DFT results

Q: What does GFN1-xTB (tight binding) give for InGa2Al2P5 [R3m] (-3% biaxial strain in the (11-20) plane)?
A: The V/N is 21.8 A^3/atom.

Q: What does rev-vdW-DF2 give for Ge₂C₃ [R3m] (ε_biax = -0.75% in the (0001) plane)?
A: The V/N is 11.1 A^3/atom.

Q: What does GGA-PBE give for Mg₃Ni₂Ga [Fd3̄m]?
A: The V/N is 15.8 A^3/atom.
Experimentally, it has a volume of 15.80 Å³/atom (293 K, diffraction).

Q: What does PET-OMat-S (machine-learned potential) give for SnGe [F4̄3m] (at 3 GPa)?
A: The V/N is 28.3 A^3/atom.

Q: What does MACE-MPA-0+D3(BJ) (machine-learned potential) give for InGa5P6 [Cm]?
A: The V/N is 21.2 A^3/atom.

Task: estimate the GGA-PBEsol result for Zn₃As₂S₂Cl₈ [C2/m] (at 2 GPa).
Answer: V/N 20.9 A^3/atom

Task: estimate the SevenNet-l3i5 (machine-learned potential) result for SrPdGa₃ [Cmcm] (uniaxial strain ε = +1% along [100]) (remark: doubtful: it relaxed to a cell whose proportions differ from the given one's by over 8%).
Answer: V/N 21.1 A^3/atom

Q: What does LAK give for zirconium(IV) oxide [Fm3̄m] (at 16 GPa)?
A: The V/N is 10.6 A^3/atom.
In the lab, ZrO2 (Fm-3m) at ambient pressure shows a volume of 10.99 Å³/atom (diffraction).

Q: What does GGA-PBEsol give for ScH₃O₃ [P6₃/m]?
A: The V/N is 7.5 A^3/atom.

Q: What does r²SCAN+rVV10 give for CoZr₃Ni₂Si₃ [P3m1]?
A: The V/N is 16.4 A^3/atom.

Q: What does GGA-PBE give for Ga₃SbN₄ [P4̄3m]?
A: The V/N is 13.9 A^3/atom.

Q: What does PBE+D3(BJ) give for Pb₃ZnS₄ [R3̄m] (at 4 GPa)?
A: The V/N is 22.1 A^3/atom.

Task: estimate the GGA-PBEsol result for gadolinium oxyselenide [P3̄m1] (uniaxial strain ε = -0.75% along [0001]).
Answer: V/N 17.4 A^3/atom
When unstrained Gd2O2Se (P-3m1) is measured, the volume is 17.81 Å³/atom (diffraction).

Q: What does r²SCAN give for In₃Al₂Sb₅ [Imm2]?
A: The V/N is 32.7 A^3/atom.

Q: What does GGA-PBE give for Ti₃IrSi₄ [Pm]?
A: The V/N is 14.5 A^3/atom.

Task: estimate the GGA-PBEsol result for Ba₂ZrTiO₆ [Fm3̄m].
Answer: V/N 13.5 A^3/atom

Q: What does GGA-PBEsol give for TiSi4C5 [I-4m2]?
A: The V/N is 10.8 A^3/atom.

Q: What does LDA give for thallium indium sulfide-II?
A: The V/N is 22.9 A^3/atom.
In experiments on it, the volume is 23.39 Å³/atom (diffraction).

Task: estimate the PET-OMat-S (machine-learned potential) result for Hf₃NbN₄ [C2/m] (ε_biax = +1.2% in the (010) plane).
Answer: V/N 11.7 A^3/atom

Q: What does GGA-PBE give for PbHgSe₂ [R3̄m]?
A: The V/N is 27.0 A^3/atom.

Task: estimate the LDA result for L12 Ni₃Ge.
Answer: V/N 10.6 A^3/atom

Q: What does PBE+D3(BJ) give for TaNbS₂Se₂ [P3m1]?
A: The V/N is 20.1 A^3/atom.

Q: What does PET-OMat-S (machine-learned potential) give for Mg₂SSe [R3̄m]?
A: The V/N is 19.3 A^3/atom.

Task: estimate the MS2 result for rock-salt lanthanum monosulphide.
Answer: V/N 25.2 A^3/atom
When it is measured, the volume is 25.08 Å³/atom (diffraction).

Task: estimate the PW91 result for cubic mercury(II) telluride [F4̄3m].
Answer: V/N 36.6 A^3/atom
Experiment gives it a volume of 33.50 Å³/atom (diffraction).

Q: What does GGA-PBE give for NbV₃Ni₂B [Fd3̄m]?
A: The V/N is 12.8 A^3/atom.

Task: estimate the GGA-PBE result for ZrSiGe₂S₈ [Immm].
Answer: V/N 20.5 A^3/atom

Task: estimate the LAK result for SnSi₇ [Amm2] (ε_biax = +1% in the (001) plane).
Answer: V/N 22.5 A^3/atom

Q: What does AM05 give for MgZn₄O₅ [R3m]?
A: The V/N is 11.9 A^3/atom.

Task: estimate the MACE-MPA-0 (machine-learned potential) result for MoSi₃C₄ [Cm].
Answer: V/N 11.1 A^3/atom

Q: What does r²SCAN give for fluorite-type nickel disilicide?
A: The V/N is 13.0 A^3/atom.
In experiments on NiSi2 (Fm-3m), the volume is 13.17 Å³/atom (diffraction).

Task: estimate the SevenNet-l3i5 (machine-learned potential) result for HfTa₃NbC₅ [I4mm] (ε_biax = +0.75% in the (100) plane).
Answer: V/N 11.7 A^3/atom